First-principles data

Compound; Space group; Case; Theory; Remark; Result; lab value
Cd2HfO6Sn; R3; -; DFT-PBE; -; "calculated density 7.592 g/cc; average nearest-neighbor distance 2.122 Å; unit cell dimension a 5.640 Å; c lattice constant 14.72 Å; average distance from the Sn site to its 6 nearest neighbors 2.116 Å"; -
Cu3Au-type Ir3Nb; -; -; DFT-PBE; -; "single-crystal elastic constant C44 246.8 GPa; ν (Hill average) 0.233; isotropic aggregate VP 5.662 km/s; transverse acoustic velocity vT in polycrystalline form 3.340 km/s; Debye temperature from elastic constants 446.0 K"; -
PSTe2Y2; P-3m1; -; PET-OMat-S (machine-learned potential); -; V/N 24.7 Å³/atom; -
Zn3InAlO6; R3m; -; DFT-PBEsol; doubtful: the gap is so narrow that the bands may be inverted; hole effective mass (harmonic mean over directions) 0.532 m_0; -
EuN2Sn; P3m1; +1.6% biaxial strain in the (0001) plane; DFT (r2SCAN); doubtful: the average over energy may be far from the value at the Fermi level itself, and can even change the other way; electronic DOS in a window of about ±0.2 eV centered on the Fermi energy 0.642 states/eV per atom; -
N7Sc4Y3; Cm; -; DFT (r2SCAN); -; "hole effective mass (harmonic mean over directions) 0.369 m_0; total energy with respect to the C2/m configuration with 48% unlike-atom pairs 2.963 meV atom⁻¹"; -
4H-CGe; -; -; GFN1-xTB (tight binding); -; V/N 12.4 Å³/atom; -
MgSiO3; Cm; -; DFT-PBE; -; V/N 10.7 Å³/atom; MgSiO3 (Pbca): volume 10.39 Å³/atom (diffraction)
KO6ScZr2; Amm2; -; DFT (LDA); -; calculated bandgap 3.32 eV; -
anti-NiAs-type NNb; -; -; SevenNet-0 (machine-learned potential); -; bulk modulus K 300 GPa; NNb (hexagonal epsilon, P63/mmc): bulk modulus 373 GPa (ceramic, 300 K, ultrasonic measurements)
Hf2SnGeO8; Cmm2; -; MACE-MPA-0 (machine-learned potential); without LO-TO splitting; ω_max(Γ) 756 cm^-1; -
InAl3N4; Cm; -3% uniaxial strain along [010]; DFT-PBEsol; -; CBM effective mass 0.24 m_0; -